compound	symmetry	case	method	remark	result	expt.
O6SiSnZn2	R3	+3% (11-20) biaxial strain	PET-MAD-S 1.6 (machine-learned potential)	-	energy relative to the unstrained cell 20.00 meV/atom; mean in-plane stress, positive in tension 10.38 GPa	-
NbSSe3Sn	P3m1	-	rev-vdW-DF2	-	volume 23 Å³/atom	-
CoPtNi2	P2/m	-	DFT-PBEsol	-	formation energy 0.0 eV/atom	-
BiO6Pb2Ta	Fm-3m	-	PW91	-	hole mass (harmonic mean over directions) 0.335 m_e	-
spinel CuIr2S4	-	-	DFT-r2SCAN	-	volume 17 Å³/atom	volume = 17.05 Å³/atom (295 K, diffraction)
Ge2GaSbTe5	Cm	-	rSCAN	doubtful: it includes the strain energy of another functional's geometry	formation energy -0.1 eV/atom	-
tetragonal O3PbTi	-	+2% (001) biaxial strain, out-of-plane dimension fixed	B3LYP	-	calculated smallest direct gap 3.786 eV	-
Ge3N8Si3	C2	-1.2% (010) biaxial strain	PET-OMat-S (machine-learned potential)	-	energy relative to the unstrained cell 3.007 meV/atom; mean in-plane stress, positive in tension -3.766 GPa	-
Cl4InNa	P3m1	-	DFT (LDA)	doubtful; without LO-TO splitting	highest zone-center phonon frequency 259 cm-1	-
rocksalt LaP	Fm-3m	[110]–[001] shear strain: +3.6%	DFT-PBEsol	-	mean distance to the nearest neighbour 2.989 Å; shortest distance from P to its first shell of neighbours 2.989 Å; longest distance from P to its first shell of neighbours 2.989 Å	-
BeSe2Zn	P3m1	-	DFT-PBE	-	volume 20 Å³/atom	-
HfN2W	P-6m2	[0001]–[11-20] shear strain: +2.25%	DFT (LDA)	-	calculated band gap 0.0 eV	-
MgO	F-43m	-	PBEsol+D3	-	shear modulus (Hill average) 39.22 GPa; Young's modulus (Hill average) 105.9 GPa; elastic constant C44 75.50 GPa; transverse speed of sound in a polycrystal 3.753 km/s; elastic Debye temperature 548.5 K	MgO (Fm-3m): shear modulus = 131 GPa, Young's modulus = 310 GPa (ceramic, typical value), Debye temperature = 945 K (300 K, from elastic constants); MgO (periclase, Fm-3m): transverse speed of sound = 6.05 km/s (298 K, isotropic aggregate (VRH))
Ga3AlP2Sb2	P3m1	-	PET-MAD-S 1.6 (machine-learned potential)	-	lowest optical phonon at the zone centre (negative if imaginary) 42.66 cm⁻¹	-
BiNaSeTe	P3m1	-	GW (G₀W₀@PBE)	-	calculated smallest direct gap 1.161 eV	-
AlCr4CuS8	F-43m	ε_[111] = -1%, uniaxial	DFT-PBE	-	volume 18 Å³/atom	-